Computed values

| Compound | Space group | Case | Method | Remark | Result | expt. |
|---|---|---|---|---|---|---|
| SnHgSrBa | F-43m | - | sX-LDA | - | calculated band gap Eg 0.21 eV | - |
| BaTaRhO6 | P312 | - | PBEsol | - | net magnetization 0.22 Bohr magnetons per atom | - |
| AgPd2Zn | Fm-3m | - | HSE06 | - | DOS within ~0.2 eV of EF 0.129 states/eV per atom | - |
| TlNaO | Pmmn | - | HSE06 | doubtful: it relaxed to a cell whose proportions differ from the given one's by over 8% | calculated direct gap Eg,dir 2.207 eV; directionally averaged hole effective mass (harmonic mean) 1.231 m_0; Voigt–Reuss–Hill shear modulus 12.47 GPa; VRH Young's modulus 30.76 GPa; isotropic Poisson ratio (VRH) 0.233; longitudinal sound velocity vl (polycrystalline) 2.365 km s⁻¹ | - |
| Ca3Fe2O5Br2 | I4/mmm | - | MACE-MPA-0 (machine-learned potential) | without LO-TO splitting | highest optical phonon frequency at Γ 677 cm-1 | - |
| NbGeC2 | P3m1 | +2% biaxial strain in the (0001) plane | r²SCAN | - | unit-cell parameter a 3.369 Å; c lattice constant 22.02 Å; theoretical density 5.817 g/cm³; average nearest-neighbor distance ⟨dNN⟩ 2.034 Å; shortest C–X distance (X in the first shell) 2.002 Å; maximum distance from C to its first-shell neighbors 2.170 Å | - |
| WIn6O12 | R-3 | ε_biax = -1.5% in the (11-20) plane | r²SCAN | - | atomic volume 12.2 Å³/atom | unstrained WIn6O12 (R-3): volume = 12.19 Å³/atom (diffraction) |
| MgCoV2 | F-43m | - | WC | - | net magnetization 0.71 Bohr magnetons per atom | - |